HSE06 run on Bi₂InSbTe₆, neutral vacant bismuth site (Va_Bi) (site 1 of 2) in a sheet, 20-site supercell finished: electron work function = 5.34 eV
LDA run on YScCl₆ in #146, two-dimensional (2D) nanosheet, N = 2 layers (remark: doubtful: the reference from which the result counts may be unsound) finished: CBM depth below vacuum = 4.42 eV
PBE+D3(BJ) run on ordered Sb₂S₁.₅Te₁.₅ in #8, two-dimensional (2D) nanosheet, N = 2 layers finished: nearest-neighbor distance averaged over all atoms = 2.768 angstrom, vertical distance between the top and bottom atoms = 17.02 angstrom, average spacing between adjacent layers = 9.698 angstrom
PBEsol run on Co₃Ir₆Ag₂Cu in #6 finished: average distance between Co and its 12 nearest neighbours = 2.627 angstrom, average distance between Ir and its 12 nearest neighbours = 2.662 angstrom
PBE run on ordered Sn₁.₅Ge₁.₅N₄ in #174 finished: length of lattice vector a = 8.512 angstrom, c = 3.278 angstrom
HSE06@PBE run on In2AlAs3 in I-4m2, (100) surface, 8.4 Å film finished: calculated direct gap Eg,dir = 1.653 eV
LDA run on ordered W₀.₅Mo₀.₅N (100) in #44, 7.1 Å thin film finished: electron work function = 4.46 eV
MACE-MPA-0 (machine-learned potential) run on zircon-type LuPO4 in I41/amd, neutral Lu vacancy, 36-atom cell, from the pure elements finished: defect formation enthalpy ΔHf = 15.50 eV
LDA run on MoSSe in #186, two-dimensional (2D) nanosheet, 1 monolayer finished: calculated bandgap energy = 1.71 eV [lab value: MoSSe (Janus 1H monolayer, P3m1): optical gap = 1.75 eV (monolayer, 77 K, photoluminescence)]
PBE0@PBE run on ordered Sn₀.₂₅Si₀.₇₅ (110) in #12, H-terminated 3.9 Å slab finished: calculated direct gap Eg,dir = 4.905 eV
LDA run on Mo6TlSe8 in R-3, Br substituting for Se (3-fold site), 1 in 16 (remark: doubtful: it includes the strain energy of another functional's geometry) finished: substitution energy = -0.48 eV
PET-MAD-S 1.6 (machine-learned potential) run on NbSSe in #160, two-dimensional (2D) nanosheet, 1 monolayer (remark: doubtful: it includes the strain energy of another functional's geometry) finished: enthalpy of formation = -1.08 eV per atom
rSCAN run on BaNiS₂ in #129 (remark: doubtful) finished: electronic DOS in a window of about ±0.2 eV centered on the Fermi energy = 0.404 states/eV per atom
PBEsol run on MgZn₄S₂O₃ in #8 finished: electron effective mass = 0.17 m₀
PBE+D3(BJ) run on ordered SnS₁.₅Te₀.₅ in #156, antimony-for-tellurium substitution (Sb_Te), substituted fraction x = 1/4 finished: substitution energy = 0.03 eV
PBE run on strontium (Sr), (311)-cut slab, ≈8 Å thick, Sr → Ca substitution at the outermost Sr sites finished: calculated bandgap energy = 0.00 eV
PBE run on NaSrPbLaTi₄O₁₂ in #111 finished: maximum zone-centre phonon frequency ω_max of the modelled cell = 789.5 cm^-1, orientationally averaged effective hole mass (harmonic average) = 1.011 m₀
PBE run on Heusler FeCo₂In (110), 6.2 Å thin film finished: electron work function = 4.36 eV
PBE run on orthorhombic strontium zirconate (001) in #62, 11.5 Å thin film finished: ionization potential (IP) = 5.43 eV
PBE run on MgZn4O5 in Cm finished: calculated widest gap in the density of states around EF = 1.329 eV, calculated gap between the highest occupied and lowest unoccupied levels = 1.329 eV [lab value: Zn0.8Mg0.2O (alloy, wurtzite, P63mc): optical gap = 3.75 eV (film, 300 K, nominal composition, Mg fraction 0.1725 by EDX, Tauc plot of absorption)]
LDA run on GeSi₂ (100) in #44, H-terminated 7.8 Å slab finished: ionization potential (IP) = 4.72 eV
PBEsol run on L10 NiFe (110), 7.0 Å thin film finished: electronic DOS in a window of about ±0.2 eV centered on the Fermi energy = 1.067 states/eV per atom, max. atomic spin moment ms = 2.882 Bohr magnetons
LDA run on LiRuZn₂ in #225, neutral vacant zinc site (Va_Zn), 32 atoms per supercell, pure elements as reference (remark: doubtful: it includes the strain energy of another functional's geometry) finished: defect formation enthalpy ΔHf = 2.51 eV
PBE run on MoFeCo2P2 in P-62m, neutral Co-on-Fe antisite, 36-atom cell finished: electronic DOS in a window of about ±0.4 eV centered on the Fermi energy = 0.762 states/eV per atom, spin polarization near the Fermi level = -23.43 %, total magnetic moment per cell = 15.68 Bohr magnetons, max. atomic spin moment ms = 1.923 Bohr magnetons